Calculated properties

formula, space group, system, functional, cell volume per atom [Å³ per atom], measured
La2Ni4ZnGa3, P-4m2, +1.2% uniaxial strain along [110], MACE-MPA-0 (machine-learned potential), 17.8, -
tetragonal Hf2VSi2, P4/mbm, -, DFT-LDA, 15.7, -
LaAu4Pb3, P4/mmm, -, HSE06 hybrid DFT, 25.8, -
tetragonal Mo3GeSi5, I4mm, biaxially strained by -1% in the (110) plane, r2SCAN meta-GGA, 13.4, -
Cr2GaC MAX phase, -, uniaxially strained by +3% along [0001], TM, 10.9, -
orthorhombic W2Pt2AgAu, Imma, -, EAM (force field), 16.4, -
orthorhombic Sc2AlSi2, Immm, -, HSE06 hybrid DFT, 17.4, -
trigonal Hg4Zn2S3Te3, P3m1, 3 GPa, r2SCAN meta-GGA, 26.9, -
Ge3Si2C, Cm, at 12 GPa, r2SCAN meta-GGA, 16.0, -
ZnS, P3m1, -, PET-OMat-S (machine-learned potential), 20.2, "ZnS (16-layer polytype, P63mc): volume = 19.78 Å³/atom (diffraction)"
Pb3ZrTi2O9, Cmmm, at 6 GPa, LAK, 12.9, -
monoclinic Sb2SSe2, C2/m, 0.5 GPa, r2SCAN+D3(BJ), 26.6, -
SrPdSi2, Cmcm, -, SevenNet-0 (machine-learned potential), 20.7, -
rhombohedral Ba3Cr2O8, R-3m, -, DFT (PBEsol), 15.2, volume = 15.74 Å³/atom (diffraction)
trigonal Ti5Mo4, P-3m1, biaxially strained by +2.4% in the (10-10) plane, HSE06 hybrid DFT, 16.3, -
NbAuGa, P63/mmc, -, r2SCAN meta-GGA, 16.7, -
tetragonal LaIrSiP, P4/nmm, -, PET-OMat-S (machine-learned potential), 20.1, -
rhombohedral Cd5Mg2Se2Te5, R3m, -, SevenNet-l3i5+D3(BJ) (machine-learned potential), 32.3, -
tetragonal CaTiIrAl, P4/nmm, -, PET-OMAD-S (machine-learned potential), 16.9, -
trigonal TiSn2O6, P312, -, MACE-MPA-0 (machine-learned potential), 11.7, -
tetragonal MgSc2Se4, P-42m, -, HSE06 hybrid DFT, 29.5, -
monoclinic ordered Sn0.5Si3.5C, Cm, -, DFT (PBEsol), 16.8, -
cubic WNi7, Fm-3m, -, r2SCAN meta-GGA, 11.1, -
orthorhombic CaZnTi4O8, Amm2, -, MACE-MPA-0 (machine-learned potential), 10.6, -